| formula | symmetry | case | theory | result | experiment |
|---|---|---|---|---|---|
| LaAgO2 | R-3m | - | PET-OMAD-S (machine-learned potential) | softest optical mode frequency at q = 0 (negative if unstable) 84.28 1/cm | - |
| Sn2Ge3Te5 | C2/m | - | rev-vdW-DF2 | softest optical mode frequency at q = 0 (negative if unstable) -74.50 1/cm | - |
| monoclinic tantalum vanadium oxide Ta3VO10 | No. 6 | - | PET-MAD-S 1.6 (machine-learned potential) | softest optical mode frequency at q = 0 (negative if unstable) -160.5 1/cm | - |
| tetragonal ZrSi2Ge3 | No. 119 | - | SevenNet-l3i5 (machine-learned potential) | softest optical mode frequency at q = 0 (negative if unstable) 32.18 1/cm | - |
| rhombohedral ordered Ga0.5Al0.5P0.5Sb0.5 | No. 160 | +1.5% biaxial strain in the (10-10) plane | PBEsol | softest optical mode frequency at q = 0 (negative if unstable) 68.64 1/cm | - |
| BN | - | sheet | PBE+D3(BJ) | softest optical mode frequency at q = 0 (negative if unstable) 804.0 1/cm | - |
| tetragonal MoCSi | No. 107 | -0.8% biaxial strain in the (001) plane | PET-OMat-S (machine-learned potential) | softest optical mode frequency at q = 0 (negative if unstable) 199.7 1/cm | - |
| tetragonal CdTl2GeTe4 | No. 121 | +1% uniaxial strain along [001] | PET-MAD-S 1.6 (machine-learned potential) | softest optical mode frequency at q = 0 (negative if unstable) 21.33 1/cm | - |
| rhombohedral ordered Sc0.4In0.4Al0.2N | No. 160 | - | PET-OMat-S+D3(BJ) (machine-learned potential) | softest optical mode frequency at q = 0 (negative if unstable) 92.19 1/cm | - |
| GeSc2Se2Te2 | I-4m2 | - | PET-MAD-S 1.6 (machine-learned potential) | softest optical mode frequency at q = 0 (negative if unstable) -97.01 1/cm | - |
| zircon-type ThGeO4 | - | -3% uniaxial strain along [100], other dimensions held | r2SCAN | softest optical mode frequency at q = 0 (negative if unstable) 66.71 1/cm; relative permittivity εr (electronic contribution, averaged over directions) 3.730; zero-frequency electronic refractive index (directional average) 1.931 | unstrained ThGeO4 (I41/amd): refractive index 1.954 (at 589 nm, along c, polarizing microscope) |
| orthorhombic SnZnPAs | No. 25 | -1% uniaxial strain along [010] | PET-OMat-S (machine-learned potential) | softest optical mode frequency at q = 0 (negative if unstable) 67.42 1/cm | - |
| θ-Ga2Cu | - | +1.5% biaxial strain in the (001) plane | LDA | softest optical mode frequency at q = 0 (negative if unstable) 75.56 1/cm | - |
| SbBN2 | P3m1 | - | SevenNet-l3i5 (machine-learned potential) | softest optical mode frequency at q = 0 (negative if unstable) 170.4 1/cm | - |
| trigonal gallium aluminum antimonide GaAl2Sb3 | No. 156 | - | PBE | softest optical mode frequency at q = 0 (negative if unstable) 47.81 1/cm | - |
| monoclinic PbSi3C2Ge2 | No. 8 | - | PET-MAD-S 1.6 (machine-learned potential) | softest optical mode frequency at q = 0 (negative if unstable) 35.75 1/cm | - |
| trigonal ordered MoSe1.5Te0.5 | No. 156 | +1.6% biaxial strain in the (0001) plane, other dimensions held | PBE+D3(BJ) | softest optical mode frequency at q = 0 (negative if unstable) 29.14 1/cm | - |
| hcp Pt | - | - | EAM (force field) | softest optical mode frequency at q = 0 (negative if unstable) 63.60 1/cm | - |
| niobium selenide NbSe2 | - | ultrathin sheet, -2.4% biaxial strain in its plane | PBEsol | softest optical mode frequency at q = 0 (negative if unstable) 132.0 1/cm | - |
| Na3BiO4 | I-42m | - | r2SCAN | softest optical mode frequency at q = 0 (negative if unstable) 137.2 1/cm | - |
| MgZnTi2O6 | C2/c | - | SevenNet-l3i5 (machine-learned potential) | softest optical mode frequency at q = 0 (negative if unstable) 79.23 1/cm | - |
| monoclinic niobium tungsten nickel silicide Nb3WNi4Si4 | No. 6 | - | MACE-MPA-0 (machine-learned potential) | softest optical mode frequency at q = 0 (negative if unstable) 100.1 1/cm | - |
| trigonal ordered Hg0.5Zn0.5S | No. 156 | - | PET-OMAD-S (machine-learned potential) | softest optical mode frequency at q = 0 (negative if unstable) 40.40 1/cm | - |
| rhombohedral ordered GeS0.5Se0.5 | No. 166 | - | PET-OMat-S (machine-learned potential) | softest optical mode frequency at q = 0 (negative if unstable) -116.7 1/cm | - |